Computed values

r²SCAN, against HSE06's band edges gives vanadium at the B position in B$_4$C (Cm) a donor transition level below the conduction band minimum of 1.96 eV, an acceptor ionisation energy (E$_A$ − E$_V$) of 3.06 eV and a deepest defect level measured from the nearest band edge of 1.84 eV.
r²SCAN predicts that Ti2PSe (P-6m2) has a maximum local magnetic moment of 0.48 μB, a saturation magnetic polarisation J$_s$ of 0.22 T, a magnitude of the spin polarization at the Fermi level of 16 % and an E(lowest non-FM order) − E(FM) of 4.4 meV per magnetic atom.
r²SCAN predicts that Sr2Zn3As2O2 (I4/mmm) has an elongation of the equilibrium morphology of 1, a flatness of the Wulff construction of 1.22, a largest {hkl} Wulff area fraction of 38 %, an average surface energy of the equilibrium crystal shape of 0.749 J/m², a formation energy at a particle size of 5 nm of -1.385 eV per atom and a sphericity of the Wulff shape of 0.92.
HSE06, on the structure from r²SCAN predicts that distorted infinite-layer CaFeO$_2$ has an optical permittivity ε$_{opt}$ of 4.72.
an optimally tuned hybrid (PBE-based, with a spin-orbit correction) predicts that InAlTe$_3$ (Cc) has a calculated E$_g$,dir − E$_g$,fund (OT hybrid functional) of 0.22 eV.
r²SCAN gives a Ta$_4$GeB(112) slab (P4/nbm) an electron work function of 4.0 eV.
r²SCAN gives a Sr$_{23}$Hf$_4$RuO$_{32}$(100) slab (Cmmm) a surface energy γ of 1.6 J/m².
r²SCAN predicts that the (021) surface of Ta2Be3 (Cmcm) has an electron work function of 4.7 eV.
r²SCAN+rVV10 gives fcc La (Fm$\bar{3}$m) (spin-unpolarized) a cell volume per atom of 36 Å^3/atom. In the lab, La (Fm-3m) shows a volume of 37.30 Å³/atom (diffraction).
r²SCAN+U gives Sr2Ca2MnFe3O12 (Pm) a maximum local magnetic moment of 3.51 μB, a saturation magnetic polarisation J$_s$ of 0.79 T, a magnitude of the spin polarization at the Fermi level of 100 % and an E(lowest non-FM order) − E(FM) of 25 meV per magnetic atom.
r²SCAN+rVV10 predicts that Mg3Cd (Pm-3m) has an elongation of the equilibrium morphology of 1, a flatness of the Wulff construction of 1, an average surface energy of the equilibrium crystal shape of 0.705 J/m², a formation energy at a particle size of 5 nm of 0.078 eV per atom and a sphericity of the Wulff shape of 0.89.
r²SCAN gives NaHgPO$_4$ (Cmcm) a formation energy per atom of -1.9 eV per atom.
r²SCAN gives LiCd$_2$InS$_4$ (Cm) a minimum swap energy ΔE$_{swap}$ over pairs of unlike atoms of 0.01 eV.
r²SCAN predicts that LuNi$_5$ (P6/mmm) has a modulus of rigidity of 84 GPa and a modulus of elasticity of 217 GPa.
r²SCAN+rVV10 gives a ZnMn$_3$Te$_4$(331) slab (P$\bar{4}$3m) a surface energy γ of 0.6 J/m².
LDA gives kotulskite (PdTe) (P63/mmc) a magnetization M of 0.0 μB per atom.